1. LaPd5 [P6/mmm], (21-31) surface: r²SCAN E_surf 1.47 J/m²
2. AgZnInTe3 (silver zinc indium telluride) [I-42d]: HSE06 formation enthalpy -0.47 eV per atom
3. ε-iron monosilicide [P2_13]: PBEsol bulk modulus 239 GPa [experimental value: bulk modulus 168 GPa (B20 cubic, 300 K, high-pressure powder XRD)]
4. CeV2O5 [Pbam]: r²SCAN maximum local magnetic moment 1.46 μB, μ_0M_s 0.49 T, energy of the lowest non-ferromagnetic order relative to the ferromagnetic state 13 meV per magnetic atom
5. Pb2Y2O7 (lead yttrium oxide) [Fd-3m]: r²SCAN G 79 GPa, Young's modulus (Y) 202 GPa
6. Pr2C2Te [C2/c]: r²SCAN formation enthalpy -0.90 eV per atom
7. Ca3GaN3 (calcium gallium nitride) [C2/m]: r²SCAN calculated electronic band gap 2.07 eV
8. Ca-Y-Cu compound CaYCu3 [Cmcm]: r²SCAN relative width of the superconducting gap distribution on the Fermi surface in r2SCAN, with any spin-orbit coupling correction 90 %, London magnetic penetration depth of the defect-free crystal (r2SCAN plus any SOC correction) 57 nm, ξ_clean (r²SCAN, incl. spin-orbit coupling correction, if any) 544 nm, product λ⟨ω²⟩ of EPC constant and mean square phonon frequency 80.6 meV², Allen-Dynes logarithmic average frequency ω_ln (r2SCAN, any SOC correction included) 9.4 meV
9. Pb7SeCl12 [R-3]: r²SCAN+rVV10 volume 34.1 A^3/atom
10. CsCl-type ThBi: r²SCAN maximum local magnetic moment 0.41 μB, μ_0M_s 0.15 T, magnitude of the spin polarization at the Fermi level 3 %, energy of the lowest non-ferromagnetic order relative to the ferromagnetic state 34 meV per magnetic atom
11. Sr-Ag-Sn compound Sr3Ag4Sn4 [Immm]: r²SCAN formation enthalpy -0.46 eV per atom
12. Li-Zn-Ga compound Li4Zn3Ga [P-4m2]: phonons alone in r²SCAN, at 300 K electron MFP at room temperature (r²SCAN, incl. SOC correction if any) 12.8 nm, intrinsic (phonon-limited) resistivity ρ at room temperature 8.72 μΩ-cm
13. FeB-type TiSi [Pnma]: isotropic Eliashberg theory in r²SCAN isotropic Migdal–Eliashberg critical temperature 0.0 K
14. YPd2Ge (yttrium palladium germanide) [Pnma], (100)-oriented surface: r²SCAN work function Φ 2.93 eV
15. NaLaScSbO6 [Pc]: r²SCAN maximum directional lattice thermal conductivity at room temperature from the Boltzmann transport equation with r2SCAN 3.66 W m⁻¹ K⁻¹
16. Ti2N [P4/nmm], spin-orbit: if heavy: anisotropic Eliashberg theory in r²SCAN r2SCAN superconducting critical temperature from the anisotropic Eliashberg equations with any spin–orbit coupling (SOC) correction applied 2.2 K